Simulation summary

CoLuC₂ [Amm2, No. 38]
functional: r2SCAN+rVV10
Co spin moment: 0.00 μ_B

alpha-Co [P6₃/mmc, No. 194]
functional: OFR2
Co spin moment: 1.72 μ_B
observed: ordered moment = 1.72 μB (for Co, 0 K, neutron diffraction)

B2 AlCo
functional: LAK
Co spin moment: 1.08 μ_B

CoCO3 [R-3c]
functional: RPBE
Co spin moment: 2.53 μ_B

Cu2CoSnS4 [I-42m]
functional: r2SCAN+rVV10
Co spin moment: 2.22 μ_B

perovskite CoRbF₃
functional: PBE0
Co spin moment: 2.66 μ_B
observed: CoRbF3 (phase not stated): ordered moment = 3 μB (for Co, 4.2 K)

linnaeite (Co₃S₄)
functional: revTPSS
Co spin moment: 1.37 μ_B

Ga₂CoO₄ [Imma, No. 74]
functional: LDA
Co spin moment: 2.39 μ_B

Co2Si [Pnma]
functional: optB88-vdW
Co spin moment: 0.39 μ_B

L21 GaFeCo₂
functional: LDA
Co spin moment: 1.16 μ_B
Fe spin moment: 2.63 μ_B

L21 TiCo₂Si
functional: BLYP
Co spin moment: 1.02 μ_B
Ti spin moment: 0.00 μ_B

C15 TaCo2 [Fd-3m]
functional: rev-vdW-DF2
Co spin moment: 0.32 μ_B

CoF2 [P42/mnm]
functional: MS2
Co spin moment: 2.57 μ_B
observed: ordered moment = 2.57 μB (for Co, at a low temperature)

cattierite (CoS₂)
functional: RPBE
Co spin moment: 0.94 μ_B
observed: ordered moment = 0.882 μB (pyrite type, single crystal, for Co, 20 K, unpolarised neutron diffraction)

cubic CoO [Fm3̄m, No. 225]
functional: PBEsol
Co spin moment: 2.27 μ_B
observed: ordered moment = 3.8 μB (for Co, bulk)

shandite-type Sn₂Co₃S₂
functional: AM05
Co spin moment: 0.31 μ_B
observed: ordered moment = 0.3 μB (rhombohedral shandite, for Co, earlier transport measurements as cited)